Computed values

intermetallic Ti$_2$MoFe in P2/m was studied in GGA-PBE, where its atomic volume equals 14.6 A^3/atom. HgCdSSe in R3m was studied in Stillinger-Weber (force field), where its atomic volume equals 26.4 A^3/atom. Within LAK, the lithium tantalum niobium oxide Li$_2$TaNbO$_6$ in P4/m (under 1.5 GPa) is found to have a calculated direct band gap of 2.987 eV. Measurements on Al2O3 (R-3c) find a volume of 8.48 Å³/atom (diffraction). sapphire (aluminum(III) oxide) was studied in PBE+D3(BJ), where its atomic volume equals 8.6 A^3/atom. Within GGA-PBEsol, Ge5Si in Imm2 (-3% uniaxial strain along [100]) (remark: without LO-TO splitting) is found to have a maximum zone-center phonon frequency (no LO-TO splitting) of 394 cm-1. Mo$_3$VS$_6$Se$_2$ in Pm (using the TaMo$_3$S$_6$Se$_2$ cell parameters) was studied in DFT-LDA (remark: doubtful), where its mean density of states in a window of roughly ±0.4 eV centred on E$_F$ equals 0.256 states/eV per atom. the hafnium zirconium sulfide Hf$_2$ZrS$_6$ in R-3 (+1.5% isotropic strain within the (0001) plane) was studied in PBE+D3(BJ), where its m$_h$* (harmonic average over directions) equals 0.663 m0, its E$_{strain}$ equals 4.715 meV per atom and its half-trace of the in-plane stress tensor (compression negative) equals 2.369 GPa. Within MACE-MPA-0 (machine-learned potential), AgCu3Co2Sn2 in R3m is found to have an atomic volume of 14.7 A^3/atom. the barium zinc molybdenum oxide Ba$_2$ZnMoO$_6$ in Fm-3m (under 16 GPa) was studied in GGA-PBEsol, where its atomic volume equals 12.0 A^3/atom. Within DFT-LDA, GeAl$_2$Te$_4$ in R-3m is found to have an atomic volume of 26.5 A^3/atom. wurtzite AlAs in P63mc was studied in MS2, where its frequency of the lowest Γ-point optical mode (negative values denote imaginary frequencies) equals 73.68 cm-1. Within GGA-PBEsol, ordered Sc$_{0.5}$In$_{0.5}$N in P-3m1 (remark: doubtful: it includes the strain energy of another functional's geometry) is found to have a heat of formation of -0.97 eV per atom. the hafnium titanium niobium silicide HfTiNb$_2$Si$_4$ in Pm (+1.5% isotropic strain within the (100) plane) was studied in rev-vdW-DF2, where its calculated band gap equals 0.00 eV. Within SevenNet-l3i5 (machine-learned potential), Pb4Sb2O in I4/mmm is found to have a heat of formation of -0.20 eV per atom. Ge$_3$Si$_3$C in Cm (under uniaxial strain of +2% in the [001] direction) was studied in DFT-LDA, where its calculated band gap equals 0.00 eV. PtCoNiSi6 in I4mm was studied in SCAN, where its mean density of states in a window of roughly ±0.2 eV centred on E$_F$ equals 0.131 states/eV per atom. Within SCAN, barium titanium trisulfide (BaTiS$_3$) in R3m is found to have a heat of formation of -1.90 eV per atom. LiAu7O4 in C2/m was studied in GGA-PBEsol, where its m$_h$* (harmonic average over directions) equals 0.243 m0. Within GFN1-xTB (tight binding), WMo3S6Se2 in P-6m2 (+2.25% uniaxial strain along [11-20]) is found to have an atomic volume of 18.3 A^3/atom. ordered Cd$_{0.25}$Hg$_{0.75}$Te in P-43m was studied in DFT-LDA, where its polycrystalline longitudinal sound velocity equals 3.027 km/s, its transverse wave speed c$_T$ in a polycrystalline solid equals 1.355 km/s and its Debye temperature (elastic) equals 141.0 K. Within rVV10, AlBNP in P3m1 (using the AlBNAs cell parameters) is found to have a mean density of states in a window of roughly ±0.2 eV centred on E$_F$ of 0.226 states/eV per atom. intermetallic ScCu$_2$ in I4/mmm was studied in GGA-PBEsol, where its lattice constant a equals 3.254 Å, its cell parameter along the c axis equals 8.260 Å, its ρ equals 6.533 g/cm³, its mean distance to the closest neighbouring atom equals 2.642 Å, its shortest Sc–neighbor distance in the first coordination shell equals 2.690 Å and its longest Sc–neighbour distance in the first coordination sphere equals 2.714 Å. Within GGA-PBE, Ta2WMoP4 in P3m1 is found to have a mean density of states in a window of roughly ±0.2 eV centred on E$_F$ of 0.410 states/eV per atom. Measurements on GeO2 (P42/mnm) find a band gap of 4.6 eV (rutile, single crystal, spectroscopic ellipsometry). Within GW (G₀W₀@PBE), rutile germanium(IV) oxide is found to have a calculated band gap of 3.05 eV.